[PET-OMat-S (machine-learned potential)] PdNi6AuIn4 [Pmm2]: average volume per atom = 16.9 Å^3/atom
[SevenNet-0 (machine-learned potential)] SrZrGaSb [Amm2, #38], under uniaxial strain of -2% in the [100] direction (remark: doubtful: it relaxed to a cell whose proportions differ from the given one's by over 8%): average volume per atom = 27.9 Å^3/atom
[SevenNet-0 (machine-learned potential)] Ti3Co3Ge2Si [P-6, #174], under biaxial strain of +2% in the (0001) plane: average volume per atom = 13.7 Å^3/atom
[DFT (PBE)] Cu3BiS3 [P212121, #19], under biaxial strain of -3.6% in the (100) plane: average volume per atom = 19.0 Å^3/atom [expt.: unstrained Cu3BiS3 (P212121): volume 19.26 Å³/atom (diffraction)]
[DFT (PBEsol)] rock-salt ZrN [Fm-3m], -1.6% uniaxial strain along [110]: average volume per atom = 11.7 Å^3/atom [expt.: unstrained ZrN (Fm-3m): volume 11.99 Å³/atom (diffraction)]
[MACE-MPA-0 (machine-learned potential)] alpha-Si3N4 [P31c]: average volume per atom = 10.6 Å^3/atom [expt.: volume 10.49 Å³/atom (diffraction)]
[PET-OMat-S (machine-learned potential)] rubidium tetrafluoroferrate(III) [P4/mmm, #123]: average volume per atom = 17.0 Å^3/atom [expt.: RbFeF4 (Pbcm): volume 15.10 Å³/atom (diffraction)]
[DFT (PBEsol)] IrPtSi2 [Pmn21, #31], under uniaxial strain of -1.5% in the [010] direction: average volume per atom = 14.4 Å^3/atom
[DFT (PBEsol)] Li2FeP2S6 [P312]: average volume per atom = 18.0 Å^3/atom
[PET-MAD-S 1.6 (machine-learned potential)] CsCl-type rhodium aluminide, at 2.5 gigapascals: average volume per atom = 13.1 Å^3/atom
[DFT (PBEsol)] YSc2N3 [P-3m1, #164], under uniaxial strain of -1.6% in the [1-100] direction: average volume per atom = 12.1 Å^3/atom
[PW91] Ti3VC2N2 [Cm, #8]: average volume per atom = 9.7 Å^3/atom
[DFT (PBE)] NbVC2 [R-3m]: average volume per atom = 10.2 Å^3/atom
[PBE+D3(BJ)] SbGaSe2Te [C2/m, #12], under biaxial strain of +3% in the (100) plane: average volume per atom = 26.0 Å^3/atom
[DFT (PBEsol)] ordered Cd0.5Zn0.5Se [P-4m2, #115]: average volume per atom = 25.2 Å^3/atom
[MACE-MPA-0 (machine-learned potential)] RuCo2PdSi8 [P4/mmm, #123]: average volume per atom = 14.2 Å^3/atom